Relaxed structures from a DFT study of Sc on C's site in Si2CN4 (Aea2)

They can include metastable forms and reference structures, such as a clean host or a free molecule. Learned potentials proposed many of the starting structures, and made any amorphous part.

A periodic cell (C11N48ScSi24, charge -5), relaxed in DD-RSH-CAM:
84
Lattice="10.9346 0 0 5.4673 -6.963 -7.2743 5.4673 6.963 -7.2743" pbc="T T T"
C 16.372 -0.017 -14.394
Sc 10.771 -0.119 -12.84
C 19.629 0.243 -12.192
N 19.702 -1.076 -11.981
N 18.626 1.003 -11.838
N 13.563 -1.181 -11.587
N 13.359 1.131 -11.587
C 13.023 -0.036 -11.195
C 11.726 -0.087 -10.16
N 11.239 -1.266 -9.922
Si 10.537 -2.735 -9.805
Si 11.456 2.695 -9.77
Si 14.136 4.023 -9.762
Si 13.13 -4.213 -9.707
Si 7.719 -4.075 -9.685
Si 15.861 -2.845 -9.663
N 11.242 1.045 -9.725
Si 16.874 2.802 -9.685
Si 8.697 4.109 -9.699
N 16.192 -1.205 -9.391
C 16.407 -0.03 -9.441
N 16.618 1.138 -9.401
N 8.977 -3.097 -8.983
N 11.638 -3.808 -8.944
N 17.114 -3.782 -8.906
N 14.358 -3.268 -8.929
N 12.892 3.188 -8.91
N 7.432 3.251 -8.919
N 10.17 3.639 -8.916
N 15.607 3.655 -8.946
Si 11.461 -4.161 -7.281
Si 14.141 -2.848 -7.275
Si 8.854 -2.656 -7.317
N 8.838 -0.956 -7.263
Si 13.072 2.815 -7.257
Si 10.337 4.119 -7.267
Si 15.832 4.186 -7.279
Si 6.101 -3.974 -7.156
C 8.477 0.172 -7.179
Si 7.629 2.91 -7.24
N 11.03 -5.796 -7.097
N 13.635 -1.226 -7.141
C 13.496 -0.042 -7.114
N 5.346 5.71 -7.088
N 10.775 5.761 -7.144
N 13.349 1.138 -7.038
N 8.144 1.307 -7.047
N 12.966 -3.844 -6.511
N 7.556 -3.317 -6.514
N 10.292 -3.171 -6.52
N 15.66 -3.039 -6.539
N 6.098 3.067 -6.53
N 11.557 3.184 -6.481
N 14.308 3.691 -6.508
N 8.821 3.903 -6.464
N 6.207 -5.305 -6.195
Si 7.347 -4.414 -5.059
Si 5.989 2.751 -4.864
Si 14.225 4.253 -4.873
Si 13.072 -4.316 -4.822
Si 10.312 -2.885 -4.814
Si 4.825 -2.816 -4.832
Si 11.426 2.852 -4.799
Si 8.605 4.303 -4.742
N 10.681 -1.18 -4.613
N 4.945 -1.138 -4.585
C 5.351 -0.023 -4.607
C 10.888 -0.005 -4.608
N 5.744 1.097 -4.581
N 11.1 1.179 -4.57
N 11.583 -3.783 -4.073
N 6.106 -3.593 -4.064
N 3.341 -3.268 -4.084
N 8.833 -3.304 -4.125
N 7.503 3.086 -4.105
N 12.935 3.278 -4.069
N 4.735 3.618 -4.109
N 10.184 3.802 -4.062
N 8.317 -1.251 -2.293
N 2.966 -1.16 -2.232
C 8.177 -0.076 -2.245
C 2.782 0.023 -2.243
N 8.022 1.114 -2.17
N 2.629 1.212 -2.247

A periodic cell (C11N48ScSi24, net moment 1 μB), relaxed in DD-RSH-CAM with forces of up to 0.21 eV/Å left:
84
Lattice="10.9346 0 0 5.4673 -6.963 -7.2743 5.4673 6.963 -7.2743" pbc="T T T"
C 16.43 -0.02 -14.362
N 19.115 1.097 -12.15
C 13.644 -0.001 -11.964
N 13.466 1.176 -11.956
N 13.839 -1.179 -11.916
C 19.128 -0.097 -11.922
N 19.206 -1.271 -11.836
Si 13.195 -4.153 -9.686
Si 7.681 -4.136 -9.672
Si 10.446 -2.825 -9.711
Si 15.894 -2.795 -9.716
Si 11.46 2.832 -9.739
Si 16.954 2.814 -9.701
Si 14.216 4.087 -9.739
Si 8.733 4.159 -9.71
C 10.965 0 -9.556
N 11.12 1.183 -9.555
N 10.804 -1.182 -9.522
N 16.127 -1.137 -9.528
C 16.405 0.016 -9.519
N 16.686 1.172 -9.477
N 11.678 -3.789 -8.953
N 8.952 -3.201 -8.951
N 12.953 3.222 -8.951
N 15.698 3.724 -8.954
N 10.233 3.759 -8.952
N 17.154 -3.638 -8.947
N 14.405 -3.196 -8.938
N 7.512 3.215 -8.949
Si 11.519 -4.166 -7.288
Si 6 -4.044 -7.264
Si 8.795 -2.792 -7.288
Si 14.235 -2.773 -7.28
Si 7.669 2.829 -7.282
Si 13.072 2.777 -7.293
Si 10.387 4.129 -7.281
Si 15.805 4.111 -7.255
N 13.293 1.122 -7.165
N 11.227 -5.818 -7.06
N 8.55 -1.131 -7.087
C 8.28 0.029 -7.098
C 13.499 -0.045 -7.124
N 8.021 1.193 -7.07
N 10.744 5.776 -7.073
Sc 14.817 -6.363 -7.027
N 5.486 -5.55 -6.988
N 13.666 -1.219 -7.046
N 15.625 5.73 -6.91
N 13.073 -3.859 -6.556
N 7.545 -3.663 -6.529
N 10.304 -3.219 -6.531
N 15.757 -2.939 -6.535
N 6.174 3.217 -6.521
N 11.596 3.185 -6.512
N 14.332 3.592 -6.49
N 8.889 3.777 -6.519
Si 13.194 -4.183 -4.867
Si 7.67 -4.141 -4.902
Si 10.446 -2.864 -4.858
Si 4.954 -2.753 -4.852
Si 6.028 2.827 -4.853
Si 11.456 2.783 -4.842
Si 14.2 4.047 -4.85
Si 8.741 4.152 -4.847
N 10.801 -1.229 -4.609
C 5.467 0.028 -4.559
C 10.945 -0.044 -4.648
N 11.081 1.141 -4.643
N 5.721 1.192 -4.593
N 5.219 -1.13 -4.459
N 11.685 -3.826 -4.114
N 6.19 -3.709 -4.113
N 8.941 -3.257 -4.115
N 3.46 -3.236 -4.097
N 12.97 3.126 -4.085
N 7.541 3.163 -4.081
N 4.784 3.748 -4.096
N 10.25 3.766 -4.102
N 8.356 -1.187 -2.383
C 8.232 -0.021 -2.261
N 2.912 -1.172 -2.218
C 2.725 0.008 -2.202
N 2.55 1.185 -2.157
N 8.164 1.165 -1.97

A periodic cell (C11N48ScSi24, charge +2, net moment 1 μB), relaxed in HSE06 with forces of up to 0.16 eV/Å left:
84
Lattice="10.9346 0 0 5.4673 -6.963 -7.2743 5.4673 6.963 -7.2743" pbc="T T T"
C 16.364 0.065 -14.264
N 18.991 1.224 -11.868
N 13.892 -1.218 -11.78
N 19.26 -1.155 -11.765
C 13.684 -0.038 -11.78
C 19.128 0.035 -11.843
N 13.478 1.144 -11.721
Si 7.699 -4.143 -9.688
Si 13.069 -4.081 -9.655
Si 8.708 4.121 -9.671
Si 14.229 4.204 -9.673
Si 15.894 -2.889 -9.649
Si 10.363 -2.728 -9.638
Si 16.939 2.749 -9.64
Si 11.472 2.888 -9.639
N 16.332 -1.26 -9.383
N 10.691 -1.09 -9.383
C 16.393 -0.058 -9.4
C 10.907 0.091 -9.369
N 16.45 1.151 -9.368
N 11.119 1.273 -9.299
N 17.072 -3.994 -8.943
N 11.587 -3.69 -8.893
N 8.846 -3.16 -8.89
N 14.365 -3.227 -8.912
N 7.532 3.106 -8.912
N 13.004 3.312 -8.898
N 10.245 3.895 -8.924
N 15.822 3.954 -8.928
N 16.557 -6.538 -7.634
Si 5.97 -4.448 -7.274
Si 11.422 -4.075 -7.226
Si 8.627 -2.847 -7.204
Si 14.221 -2.828 -7.24
Si 7.666 2.815 -7.213
Si 13.219 2.885 -7.237
Si 10.415 4.2 -7.232
Si 15.941 4.405 -7.191
N 5.411 6.153 -7.164
N 11.054 -5.708 -6.974
N 14.026 -1.142 -7.019
C 13.816 0.047 -7.047
N 13.616 1.239 -7.032
N 10.732 5.838 -6.967
N 8.166 -1.24 -6.889
C 8.033 -0.042 -6.935
N 7.886 1.153 -6.921
N 7.477 -3.991 -6.5
N 12.93 -3.688 -6.476
N 15.698 -3.442 -6.497
N 10.189 -3.113 -6.469
N 11.678 3.238 -6.511
N 6.183 3.368 -6.47
N 8.926 3.748 -6.477
N 14.412 3.939 -6.502
Si 4.95 -2.856 -4.856
Si 11.494 2.856 -4.857
Si 7.659 -4.209 -4.783
Si 13.131 -4.121 -4.822
Si 10.394 -2.835 -4.797
Si 5.962 2.856 -4.822
Si 8.737 4.115 -4.802
Si 14.207 4.211 -4.801
N 5.295 -1.191 -4.744
C 5.437 0.006 -4.743
N 5.573 1.202 -4.705
N 11.156 1.153 -4.719
C 10.981 -0.016 -4.629
N 10.836 -1.2 -4.321
N 3.425 -3.155 -4.072
N 8.873 -3.174 -4.058
N 7.489 3.168 -4.061
N 12.996 3.179 -4.085
N 10.25 3.713 -4.052
N 6.164 -3.768 -4.046
N 11.613 -3.8 -4.04
N 4.767 3.826 -4.034
N 2.509 -1.242 -2.16
N 8.799 -1.032 -2.161
C 2.72 -0.027 -2.227
C 8.254 0.075 -2.164
N 2.719 1.159 -2.248
N 7.843 1.18 -2.125
Sc 11.105 -0.815 -1.993

A periodic cell (C11N48ScSi24, charge -1), relaxed in HSE06 with forces of up to 0.16 eV/Å left:
84
Lattice="10.9346 0 0 5.4673 -6.963 -7.2743 5.4673 6.963 -7.2743" pbc="T T T"
C 16.403 0.029 -14.34
Sc 20.347 0.361 -14.066
N 19.131 1.155 -12.14
N 13.797 -1.183 -11.883
C 13.656 0.009 -11.919
N 13.526 1.2 -11.886
C 19.15 0 -11.672
N 19.289 -1.143 -11.413
Si 7.733 -4.028 -9.789
Si 11.448 2.835 -9.768
Si 13.199 -4.151 -9.701
Si 10.459 -2.794 -9.743
Si 15.927 -2.775 -9.72
Si 16.948 2.89 -9.697
Si 14.192 4.096 -9.712
Si 8.752 4.221 -9.74
C 10.923 0.025 -9.577
N 10.931 1.225 -9.646
N 10.902 -1.17 -9.474
N 16.178 -1.11 -9.47
C 16.4 0.065 -9.478
N 16.618 1.248 -9.446
N 11.681 -3.774 -8.975
N 17.174 -3.691 -8.994
N 14.416 -3.184 -8.971
N 8.964 -3.132 -8.967
N 12.971 3.114 -8.988
N 7.532 3.259 -8.976
N 10.265 3.833 -8.987
N 15.711 3.841 -8.933
N 12.824 0.876 -7.382
Si 6.028 -4.237 -7.329
Si 11.497 -4.117 -7.301
Si 8.768 -2.786 -7.301
Si 14.269 -2.84 -7.293
Si 13.043 2.567 -7.329
Si 7.691 2.876 -7.303
Si 10.422 4.162 -7.306
C 13.346 -0.183 -7.187
Si 15.663 3.941 -7.184
N 5.56 -5.799 -7.136
C 8.254 0.045 -7.095
N 8.083 1.233 -7.11
N 11.113 -5.747 -7.032
N 13.826 -1.257 -6.955
N 8.429 -1.141 -7.034
N 10.786 5.804 -7.045
N 13.047 -3.85 -6.566
N 7.562 -3.762 -6.566
N 15.786 -3.123 -6.57
N 11.621 3.201 -6.558
N 10.303 -3.13 -6.541
N 14.413 2.982 -6.464
N 6.205 3.24 -6.536
N 8.914 3.823 -6.542
N 15.075 5.322 -6.37
Si 14.351 4.237 -5.081
Si 13.182 -4.152 -4.87
Si 7.702 -4.131 -4.905
Si 4.973 -2.79 -4.904
Si 10.444 -2.773 -4.862
Si 6.053 2.828 -4.865
Si 11.536 2.896 -4.865
Si 8.763 4.165 -4.861
N 5.275 -1.162 -4.579
N 10.796 -1.137 -4.589
C 5.516 0.011 -4.625
C 10.985 0.054 -4.615
N 5.777 1.178 -4.603
N 11.166 1.239 -4.592
N 13.03 3.33 -4.171
N 11.667 -3.763 -4.119
N 6.204 -3.724 -4.144
N 3.462 -3.184 -4.129
N 8.934 -3.183 -4.117
N 7.588 3.139 -4.106
N 4.832 3.756 -4.108
N 10.287 3.846 -4.128
N 8.279 -1.208 -2.264
C 2.777 0.086 -2.304
N 2.648 1.274 -2.329
N 2.921 -1.111 -2.247
C 8.182 -0.021 -2.195
N 8.116 1.174 -1.977

A periodic cell (C11N48ScSi24, charge -4, net moment 1 μB), relaxed in HSE06 with forces of up to 0.10 eV/Å left:
84
Lattice="10.9346 0 0 5.4673 -6.963 -7.2743 5.4673 6.963 -7.2743" pbc="T T T"
C 16.386 -0.018 -14.382
Sc 10.95 -0.169 -12.756
C 19.537 0.119 -12.07
N 19.662 -1.136 -11.931
N 18.708 1.05 -11.842
N 13.522 -1.162 -11.625
N 13.383 1.16 -11.561
C 13.028 -0.012 -11.177
C 11.713 -0.071 -10.16
N 11.221 -1.263 -9.963
Si 10.525 -2.74 -9.812
Si 11.447 2.705 -9.778
Si 14.125 4.031 -9.777
Si 13.126 -4.21 -9.726
Si 7.713 -4.083 -9.683
Si 15.861 -2.85 -9.667
N 11.188 1.05 -9.731
Si 16.874 2.815 -9.693
Si 8.704 4.116 -9.706
N 16.221 -1.215 -9.36
C 16.414 -0.029 -9.424
N 16.619 1.149 -9.409
N 11.625 -3.815 -8.962
N 14.344 -3.249 -8.953
N 8.961 -3.073 -9.006
N 15.616 3.701 -8.963
N 17.096 -3.827 -8.921
N 12.9 3.162 -8.925
N 7.436 3.252 -8.938
N 10.175 3.649 -8.927
Si 11.456 -4.161 -7.295
Si 14.143 -2.852 -7.292
Si 8.846 -2.655 -7.33
Si 13.061 2.799 -7.27
Si 7.638 2.926 -7.255
Si 10.34 4.123 -7.276
Si 15.831 4.197 -7.283
Si 6.09 -4.021 -7.166
N 8.8 -0.96 -7.237
C 8.48 0.187 -7.161
N 11.019 -5.787 -7.061
N 13.602 -1.246 -7.123
C 13.492 -0.052 -7.091
N 10.827 5.75 -7.135
N 13.369 1.137 -7.007
N 8.195 1.343 -7.032
N 5.323 5.735 -7.011
N 15.667 -3.048 -6.561
N 6.092 3.067 -6.557
N 12.975 -3.87 -6.53
N 7.56 -3.369 -6.538
N 10.3 -3.149 -6.538
N 11.543 3.158 -6.494
N 14.295 3.706 -6.53
N 8.811 3.948 -6.486
N 6.181 -5.34 -6.163
Si 7.384 -4.381 -5.039
Si 4.834 -2.807 -4.854
Si 6.006 2.746 -4.884
Si 14.22 4.161 -4.879
Si 13.078 -4.262 -4.842
Si 10.311 -2.876 -4.829
Si 11.404 2.849 -4.807
Si 8.607 4.323 -4.763
N 10.69 -1.189 -4.587
N 4.922 -1.133 -4.597
C 5.351 -0.019 -4.615
C 10.875 -0.003 -4.58
N 5.763 1.101 -4.577
N 11.066 1.192 -4.53
N 11.58 -3.801 -4.097
N 6.114 -3.571 -4.069
N 3.344 -3.255 -4.099
N 8.823 -3.299 -4.149
N 7.52 3.086 -4.13
N 12.927 3.263 -4.08
N 4.74 3.607 -4.127
N 10.189 3.843 -4.081
N 8.286 -1.258 -2.285
N 2.965 -1.163 -2.22
C 8.164 -0.073 -2.237
C 2.801 0.028 -2.231
N 2.668 1.225 -2.228
N 8.028 1.125 -2.149

A periodic cell (C11N48ScSi24, charge -5), relaxed in HSE06 with forces of up to 0.11 eV/Å left:
84
Lattice="10.9346 0 0 5.4673 -6.963 -7.2743 5.4673 6.963 -7.2743" pbc="T T T"
C 16.374 -0.022 -14.388
Sc 10.791 -0.137 -12.812
C 19.644 0.246 -12.18
N 19.741 -1.073 -11.963
N 18.607 0.975 -11.821
N 13.569 -1.162 -11.58
N 13.392 1.159 -11.542
C 13.036 -0.018 -11.167
C 11.73 -0.085 -10.147
N 11.258 -1.278 -9.914
Si 10.527 -2.739 -9.809
Si 11.448 2.688 -9.773
Si 14.122 4.022 -9.777
Si 13.122 -4.211 -9.722
Si 7.718 -4.078 -9.694
Si 15.861 -2.854 -9.661
N 11.208 1.034 -9.704
Si 16.865 2.804 -9.69
Si 8.696 4.1 -9.713
N 16.224 -1.222 -9.356
C 16.41 -0.034 -9.41
N 16.598 1.146 -9.366
N 11.62 -3.829 -8.959
N 8.963 -3.078 -8.997
N 15.602 3.682 -8.964
N 17.102 -3.827 -8.92
N 14.342 -3.255 -8.946
N 12.894 3.165 -8.917
N 7.427 3.25 -8.931
N 10.167 3.636 -8.923
Si 11.453 -4.167 -7.29
Si 14.134 -2.866 -7.281
Si 8.849 -2.643 -7.327
N 8.841 -0.94 -7.255
Si 13.072 2.81 -7.259
Si 10.336 4.116 -7.274
Si 15.825 4.223 -7.295
Si 6.106 -4.007 -7.162
C 8.493 0.199 -7.167
Si 7.625 2.935 -7.247
N 10.989 -5.79 -7.079
N 13.612 -1.247 -7.114
C 13.501 -0.051 -7.086
N 10.822 5.744 -7.145
N 5.351 5.757 -7.113
N 13.38 1.139 -7.004
N 8.18 1.346 -7.023
N 15.661 -3.062 -6.557
N 12.966 -3.88 -6.524
N 7.551 -3.309 -6.523
N 10.298 -3.151 -6.533
N 6.082 3.08 -6.549
N 11.543 3.156 -6.49
N 14.295 3.725 -6.524
N 8.809 3.946 -6.478
N 6.247 -5.333 -6.182
Si 7.38 -4.398 -5.048
Si 5.988 2.753 -4.879
Si 14.224 4.254 -4.875
Si 13.064 -4.34 -4.83
Si 10.312 -2.883 -4.822
Si 4.823 -2.833 -4.848
Si 11.418 2.855 -4.8
Si 8.608 4.321 -4.751
N 10.688 -1.188 -4.59
N 4.93 -1.149 -4.596
C 5.345 -0.029 -4.621
C 10.883 -0.004 -4.581
N 5.744 1.097 -4.592
N 11.082 1.19 -4.533
N 11.573 -3.803 -4.088
N 6.109 -3.59 -4.064
N 3.333 -3.281 -4.101
N 8.819 -3.297 -4.149
N 7.511 3.082 -4.128
N 12.933 3.279 -4.082
N 4.732 3.613 -4.118
N 10.186 3.825 -4.073
N 8.277 -1.264 -2.294
N 2.97 -1.17 -2.237
C 8.161 -0.077 -2.243
C 2.801 0.022 -2.245
N 8.03 1.121 -2.16
N 2.668 1.221 -2.245

A periodic cell (C11N48ScSi24, charge +1, net moment 2 μB), relaxed in HSE06:
84
Lattice="10.9346 0 0 5.4673 -6.963 -7.2743 5.4673 6.963 -7.2743" pbc="T T T"
C 16.396 0.001 -14.301
Sc 10.93 0.001 -12.667
N 19.792 -1.032 -11.999
N 13.002 1.032 -12
C 13.589 -0.045 -11.923
C 19.206 0.046 -11.922
N 13.988 -1.159 -11.839
N 18.808 1.16 -11.837
Si 13.168 -4.162 -9.693
Si 7.691 -4.104 -9.708
Si 10.439 -2.852 -9.707
Si 15.889 -2.826 -9.698
Si 16.905 2.83 -9.697
Si 11.421 2.855 -9.706
Si 14.166 4.11 -9.708
Si 8.691 4.168 -9.693
N 10.875 -1.197 -9.599
N 10.988 1.203 -9.575
N 16.27 -1.19 -9.498
C 10.932 0.002 -9.547
C 16.397 0.003 -9.507
N 16.524 1.196 -9.483
N 8.916 -3.144 -8.957
N 12.941 3.152 -8.955
N 11.648 -3.799 -8.94
N 17.111 -3.777 -8.946
N 14.372 -3.178 -8.946
N 7.487 3.185 -8.947
N 10.212 3.803 -8.941
N 15.682 3.783 -8.948
Si 11.456 -4.151 -7.267
Si 5.953 -4.092 -7.266
Si 8.731 -2.809 -7.278
Si 14.166 -2.789 -7.283
Si 7.691 2.793 -7.286
Si 13.128 2.816 -7.277
Si 15.909 4.094 -7.267
Si 10.401 4.153 -7.268
N 13.672 -1.191 -7.063
C 8.245 -0.002 -7.058
C 13.612 0.007 -7.058
N 8.182 1.194 -7.074
N 11.05 -5.769 -6.992
N 8.322 -1.197 -7
N 13.539 1.202 -7.011
N 10.807 5.771 -6.995
N 5.3 -5.581 -6.776
N 5.629 5.584 -6.779
N 7.509 -3.791 -6.547
N 12.98 -3.803 -6.525
N 10.246 -3.161 -6.53
N 15.7 -3.042 -6.529
N 6.16 3.047 -6.53
N 11.612 3.164 -6.529
N 8.879 3.803 -6.524
N 14.352 3.795 -6.548
Si 7.594 -4.167 -4.88
Si 10.356 -2.809 -4.85
Si 14.267 4.169 -4.883
Si 13.081 -4.109 -4.847
Si 4.879 -2.767 -4.838
Si 6.043 2.77 -4.842
Si 11.505 2.812 -4.849
Si 8.777 4.109 -4.847
N 10.598 -1.155 -4.572
C 10.931 0.001 -4.593
N 11.263 1.157 -4.572
N 5.12 -1.144 -4.488
C 5.465 0.002 -4.522
N 5.81 1.147 -4.492
N 6.115 -3.731 -4.107
N 11.596 -3.735 -4.093
N 8.871 -3.319 -4.098
N 3.395 -3.224 -4.085
N 7.526 3.229 -4.086
N 12.989 3.326 -4.097
N 4.807 3.727 -4.106
N 10.262 3.736 -4.093
N 8.299 -1.22 -2.255
C 2.728 0.03 -2.251
C 8.198 -0.023 -2.251
N 2.624 1.226 -2.256
N 2.842 -1.164 -2.21
N 8.083 1.171 -2.211

A periodic cell (C11N48ScSi24, charge -1), relaxed in HSE06:
84
Lattice="10.9346 0 0 5.4673 -6.963 -7.2743 5.4673 6.963 -7.2743" pbc="T T T"
C 16.405 -0.023 -14.332
Sc 12.481 -0.386 -14.108
N 13.686 -1.146 -12.165
N 19.276 -1.181 -11.887
C 19.161 0.012 -11.923
N 19.035 1.206 -11.891
C 13.629 -0.006 -11.66
N 13.471 1.126 -11.363
Si 10.424 -2.825 -9.767
Si 14.132 4.017 -9.795
Si 13.116 -4.224 -9.743
Si 7.686 -4.094 -9.725
Si 15.86 -2.901 -9.695
N 10.947 -1.217 -9.651
Si 11.401 2.794 -9.74
Si 16.872 2.769 -9.723
Si 8.665 4.159 -9.685
C 10.937 -0.017 -9.565
C 16.411 -0.077 -9.485
N 16.622 1.101 -9.487
N 16.206 -1.262 -9.443
N 10.937 1.178 -9.444
N 11.606 -3.829 -8.987
N 14.34 -3.27 -8.977
N 8.898 -3.113 -8.986
N 12.901 3.127 -8.965
N 7.451 3.171 -8.97
N 15.624 3.681 -8.994
N 10.19 3.79 -8.97
N 17.104 -3.854 -8.933
N 9.041 -0.876 -7.39
Si 11.446 -4.155 -7.304
Si 14.192 -2.878 -7.306
Si 8.82 -2.566 -7.327
Si 7.593 2.828 -7.289
Si 13.096 2.783 -7.298
Si 10.369 4.125 -7.295
Si 15.837 4.229 -7.331
Si 6.219 -3.944 -7.18
C 8.508 0.175 -7.182
N 13.831 -1.227 -7.122
C 13.636 -0.043 -7.095
N 5.387 5.782 -7.138
N 11.089 -5.798 -7.041
N 13.441 1.14 -7.021
N 10.76 5.753 -7.021
N 8.01 1.238 -6.936
N 10.241 -3.2 -6.559
N 6.077 3.121 -6.567
N 8.82 3.836 -6.567
N 14.3 3.767 -6.568
N 12.953 -3.803 -6.544
N 15.669 -3.258 -6.53
N 7.456 -2.978 -6.457
N 11.561 3.13 -6.543
N 6.822 -5.329 -6.382
Si 7.514 -4.254 -5.077
Si 13.111 -4.145 -4.862
Si 10.328 -2.898 -4.866
Si 4.886 -2.827 -4.864
Si 5.956 2.795 -4.9
Si 11.424 2.774 -4.864
Si 14.166 4.149 -4.909
Si 8.685 4.156 -4.872
N 5.187 -1.177 -4.643
N 10.686 -1.238 -4.595
C 10.882 -0.055 -4.615
C 5.423 -0.005 -4.633
N 11.086 1.135 -4.584
N 5.642 1.172 -4.557
N 8.836 -3.354 -4.176
N 6.096 -3.768 -4.11
N 11.585 -3.837 -4.126
N 3.342 -3.108 -4.098
N 7.469 3.191 -4.128
N 12.931 3.202 -4.123
N 4.728 3.739 -4.144
N 10.198 3.758 -4.117
N 8.279 -1.284 -2.34
C 8.15 -0.095 -2.314
N 8.005 1.103 -2.259
N 2.686 1.206 -2.325
C 2.756 0.024 -2.195
N 2.788 -1.167 -1.914

A periodic cell (C11N48ScSi24, charge +2, net moment 1 μB), relaxed in DD-RSH-CAM with forces of up to 0.17 eV/Å left:
84
Lattice="10.9346 0 0 5.4673 -6.963 -7.2743 5.4673 6.963 -7.2743" pbc="T T T"
C 16.375 0.045 -14.292
C 13.663 0 -11.87
C 19.139 0.016 -11.872
N 13.444 1.174 -11.869
N 13.894 -1.167 -11.824
N 19.328 -1.157 -11.848
N 18.939 1.19 -11.842
Si 7.717 -4.1 -9.673
Si 13.109 -4.117 -9.661
Si 10.415 -2.762 -9.657
Si 15.852 -2.835 -9.681
Si 16.929 2.744 -9.656
Si 8.689 4.138 -9.658
Si 14.197 4.157 -9.662
Si 11.438 2.861 -9.648
N 16.274 -1.232 -9.41
N 10.752 -1.128 -9.416
C 16.395 -0.046 -9.434
C 10.924 0.051 -9.43
N 16.517 1.14 -9.408
N 11.094 1.232 -9.394
N 17.103 -3.813 -8.91
N 11.628 -3.729 -8.89
N 8.906 -3.16 -8.883
N 14.369 -3.222 -8.898
N 7.481 3.181 -8.894
N 12.949 3.288 -8.898
N 10.21 3.845 -8.91
N 15.741 3.8 -8.923
Si 11.464 -4.117 -7.224
Si 6.053 -3.886 -7.246
Si 8.766 -2.766 -7.216
Si 14.171 -2.79 -7.243
Si 7.653 2.829 -7.215
Si 13.15 2.859 -7.238
Si 10.39 4.193 -7.231
Si 15.898 4.231 -7.191
N 5.42 5.838 -7.162
C 13.69 0.034 -7.068
N 13.496 1.21 -7.057
N 11.081 -5.739 -6.986
N 13.885 -1.146 -7.038
C 8.172 0.016 -6.992
N 7.982 1.188 -6.989
N 10.726 5.83 -7.018
N 8.355 -1.166 -6.944
N 7.521 -3.762 -6.472
N 12.969 -3.738 -6.469
N 15.69 -3.211 -6.459
N 10.261 -3.135 -6.456
N 6.159 3.228 -6.463
N 11.633 3.233 -6.49
N 8.89 3.782 -6.479
N 14.376 3.808 -6.482
Si 7.66 -4.157 -4.782
Si 13.135 -4.151 -4.808
Si 4.922 -2.79 -4.77
Si 10.41 -2.826 -4.782
Si 5.98 2.838 -4.804
Si 11.474 2.852 -4.837
Si 8.716 4.157 -4.812
Si 14.206 4.182 -4.813
N 11.161 1.156 -4.658
N 5.238 -1.155 -4.587
C 5.441 0.024 -4.613
C 10.978 -0.006 -4.584
N 5.64 1.195 -4.593
N 10.822 -1.19 -4.328
N 12.965 3.219 -4.054
N 10.221 3.725 -4.056
N 11.63 -3.783 -4.036
N 6.16 -3.736 -4.045
N 3.413 -3.183 -4.046
N 8.887 -3.182 -4.05
N 7.491 3.211 -4.048
N 4.76 3.784 -4.037
N 2.573 -1.197 -2.194
N 8.758 -1.089 -2.155
C 2.694 0.017 -2.219
C 8.295 0.04 -2.178
N 2.632 1.195 -2.209
N 7.946 1.161 -2.179
Sc 11.127 -1.005 -1.922
N 11.024 0.102 -0.288

A periodic cell (C11N48ScSi24, charge -1), relaxed in DD-RSH-CAM with forces of up to 0.20 eV/Å left:
84
Lattice="10.9346 0 0 5.4673 -6.963 -7.2743 5.4673 6.963 -7.2743" pbc="T T T"
C 16.409 0.02 -14.361
Sc 20.415 0.327 -13.984
N 19.107 1.167 -12.172
N 13.83 -1.169 -11.912
C 13.662 0.013 -11.944
N 13.507 1.194 -11.917
C 19.142 0.018 -11.698
N 19.304 -1.114 -11.449
Si 7.726 -4.033 -9.78
Si 11.44 2.832 -9.764
Si 13.198 -4.143 -9.685
Si 10.455 -2.804 -9.739
Si 15.926 -2.776 -9.719
N 10.963 1.211 -9.663
Si 16.949 2.88 -9.693
Si 14.186 4.098 -9.703
Si 8.743 4.221 -9.727
C 10.924 0.019 -9.594
N 10.873 -1.169 -9.499
N 16.169 -1.105 -9.512
C 16.41 0.058 -9.514
N 16.652 1.228 -9.486
N 11.684 -3.757 -8.954
N 17.18 -3.662 -8.979
N 8.969 -3.159 -8.955
N 14.424 -3.188 -8.958
N 12.951 3.139 -8.975
N 7.519 3.272 -8.96
N 10.246 3.806 -8.972
N 15.691 3.787 -8.918
N 12.837 0.895 -7.395
Si 6.023 -4.185 -7.311
Si 11.5 -4.123 -7.289
Si 8.774 -2.785 -7.296
Si 14.26 -2.819 -7.288
Si 13.027 2.577 -7.325
Si 7.684 2.861 -7.296
Si 10.409 4.158 -7.297
C 13.354 -0.159 -7.215
Si 15.662 3.887 -7.171
N 11.154 -5.768 -7.057
N 5.555 -5.73 -7.096
N 8.474 -1.131 -7.067
C 8.27 0.042 -7.123
N 8.072 1.218 -7.141
N 10.759 5.807 -7.071
N 13.837 -1.225 -7.006
N 15.767 -3.094 -6.552
N 13.031 -3.802 -6.548
N 7.552 -3.716 -6.544
N 10.291 -3.163 -6.526
N 14.386 2.982 -6.455
N 6.199 3.194 -6.518
N 11.616 3.211 -6.548
N 8.908 3.798 -6.53
N 15.125 5.271 -6.35
Si 14.357 4.213 -5.078
Si 7.693 -4.128 -4.897
Si 13.177 -4.133 -4.866
Si 4.966 -2.78 -4.888
Si 10.435 -2.776 -4.857
Si 11.533 2.89 -4.86
Si 8.76 4.164 -4.856
Si 6.054 2.814 -4.844
N 5.269 -1.155 -4.563
N 10.766 -1.131 -4.621
C 5.524 0.007 -4.609
C 10.982 0.049 -4.643
N 5.8 1.163 -4.592
N 11.19 1.222 -4.622
N 13.02 3.341 -4.158
N 6.2 -3.713 -4.132
N 11.67 -3.739 -4.103
N 3.461 -3.189 -4.11
N 8.935 -3.2 -4.1
N 7.578 3.162 -4.086
N 4.822 3.732 -4.097
N 10.273 3.815 -4.115
N 8.325 -1.192 -2.272
N 2.937 -1.104 -2.258
C 2.766 0.083 -2.309
N 2.61 1.26 -2.335
C 8.201 -0.014 -2.2
N 8.11 1.175 -1.989
